Computed values

Mn<sub>2</sub>AlSi in I4/mmm, tetragonal was studied in DFT (r2SCAN), where its volume per atom equals 13 Å³ per atom.
Within hybrid DFT (HSE06), HfMoN<sub>2</sub> in P6<sub>3</sub>/mmc, hexagonal is found to have a volume per atom of 11 Å³ per atom.
Sr2HfS4 in Pbca was studied in r²SCAN+rVV10, where its volume per atom equals 26 Å³ per atom.
Sc2Mg2Ni in I4/mmm was studied in DFT (r2SCAN), where its volume per atom equals 20 Å³ per atom.
Ag2HgSnTe3S in Cm was studied in r²SCAN+rVV10, where its volume per atom equals 31 Å³ per atom.
Nd<sub>2</sub>Fe<sub>17</sub>N<sub>3</sub> in R-3m, rhombohedral was studied in DFT (r2SCAN), where its volume per atom equals 13 Å³ per atom.
ScCu<sub>2</sub>P<sub>2</sub> in P-3m1, trigonal was studied in DFT (r2SCAN), where its volume per atom equals 15 Å³ per atom.
AgCd2AlS4 in I-42m was studied in r²SCAN+rVV10, where its volume per atom equals 23 Å³ per atom.
ZrBeB in P-6m2 was studied in DFT (r2SCAN), where its volume per atom equals 12 Å³ per atom.
In2SnSe in I-42d was studied in r²SCAN+rVV10, where its volume per atom equals 33 Å³ per atom.
zinc-blende copper(I) chloride in F-43m, cubic was studied in r²SCAN+rVV10, where its volume per atom equals 19 Å³ per atom. As measured, it has a volume of 19.90 Å³/atom (diffraction).
LiVF3 in R3c was studied in r²SCAN+U, where its volume per atom equals 11 Å³ per atom.